At the HSE06@PBE level, ClCsFH in Ima2, #46 shows a calculated E_g^dir of 6.636 eV.
At the DFT (LDA) level, ordered In0.5Ga0.5Sb in P3m1, #156 (remark: doubtful) shows a c44 of 21.60 GPa, a ν (Hill average) of 0.278, a Vickers hardness (empirical model) of 3.907 GPa, a longitudinal wave velocity of the polycrystalline aggregate of 3.816 km/s, a transverse acoustic velocity v_T in polycrystalline form of 2.116 km/s and a θ_D^el of 224.0 K.
According to vdW-DF-cx, MnNiS2 in R-3m, #166 has an electronic density of states near the Fermi level (within about 0.4 eV) of 0.597 states/eV per atom, an electron spin polarization in an energy window around E_F of 0.67 % and a largest local magnetic moment (spin contribution) of 3.440 μ_B.
At the DFT-PBEsol level, MgSSeZn in P3m1, #156 (at a pressure of 3 GPa) shows a volume of 21.5 Å3/atom.
According to DFT-PBEsol, HfTi3O8 in C2/m (+4.5% biaxial strain in the (100) plane, other dimensions held) has a calculated E_g^dir of 1.762 eV.
According to DFT-HSE06, PbBi2ZrO6 in R3 (R3 order with 40% unlike pairs) (remark: doubtful: it includes the strain energy of another functional's geometry) has a total energy with respect to the R3 configuration with 100% unlike-atom pairs of -18.45 meV atom⁻¹.
At the PET-OMAD-S+D3(BJ) (machine-learned potential) level, InTe in C2/m, #12 (+1.5% biaxial strain parallel to (001)) (remark: doubtful: it relaxed to a cell whose proportions differ from the given one's by over 8%) shows a volume of 27.9 Å3/atom. As measured, unstrained InTe (Fm-3m) has a volume of 29.22 Å³/atom (diffraction).
At the DFT (LDA) level, CoAl5 in R-3c (on the lattice of MoAl5) shows an electronic density of states near the Fermi level (within about 0.4 eV) of 0.654 states/eV per atom.
At the DFT-r2SCAN level, α-MnSe (remark: not the ground state) shows a magnetic moment of 2.47 μ_B/atom.
At the rVV10 level, MgPbSeTe in R3m, #160 shows a bulk elastic modulus of 34 GPa.
At the PW91 level, Ag3V in Pm-3m, #221 (uniaxially strained by -0.5% along [111]) shows a magnetic moment of 0.87 μ_B/atom.
According to PBE+U, Cr2O10P2Rh in P21/c, #14 has a largest local magnetic moment (spin contribution) of 2.860 μ_B.
At the DFT-PBE level, AsCrNi in P-62m, #189 ((0001) biaxial strain, ε_∥ = -3.6%, ε_⊥ = 0) shows an average nearest-neighbour interatomic distance of 2.352 Å, a shortest Cr–X distance (X in the first shell) of 2.462 Å and a longest center-to-vertex distance in the Cr coordination polyhedron of 2.811 Å.
At the DFT-r2SCAN level, CaCrLaO4 in Cmcm, #63 shows a calculated E_g sampled on the k-grid (possibly larger than the full-zone gap, set to 0 when less than 0.1 eV) of 2.40 eV.
At the DFT-PBEsol level, In5AlAs6 in Cm shows a calculated electronic band gap of 0.00 eV.
At the DFT-PBE level, Pb3S2Se2Sr in R-3m, #166 shows a volume of 29.1 Å3/atom.
At the DFT-PBEsol level, AlGa2LaS6 in P4/mmm, #123 shows a formation energy per atom of -0.56 eV atom⁻¹.
According to PET-OMat-S+D3(BJ) (machine-learned potential), HgSe2Sn in Cm, #8 has a bulk elastic modulus of 25 GPa.
According to MACE-MPA-0 (machine-learned potential), AgCu7O4 in R-3m, #166 (remark: doubtful: it relaxed to a cell whose proportions differ from the given one's by over 8%) has a formation energy per atom of -0.45 eV atom⁻¹.
At the PBE+U level, calcite-type CMnO3 shows a largest local magnetic moment (spin contribution) of 4.664 μ_B. In experiments on it, the ordered moment is 5 μB (calcite, for Mn).
According to MACE-MPA-0+D3(BJ) (machine-learned potential), Ge2CO6 in C2 has a volume of 11.4 Å3/atom.
At the PBE+U level, O7Rb3Si2V in Cmcm, #63 shows a formation energy per atom of -2.67 eV atom⁻¹.
At the DFT-PBEsol level, AsBrCd2 in P3m1, #156 shows an a-axis length of 4.443 Å, a unit-cell parameter c of 7.133 Å, a density of 5.170 g cm⁻³, an average nearest-neighbour interatomic distance of 2.629 Å, a shortest Cd–X distance (X in the first shell) of 2.538 Å and a longest center-to-vertex distance in the Cd coordination polyhedron of 2.572 Å.
According to HSE03, a free-standing 2D crystal of Cl2Pb has a calculated E_g^dir of 4.477 eV.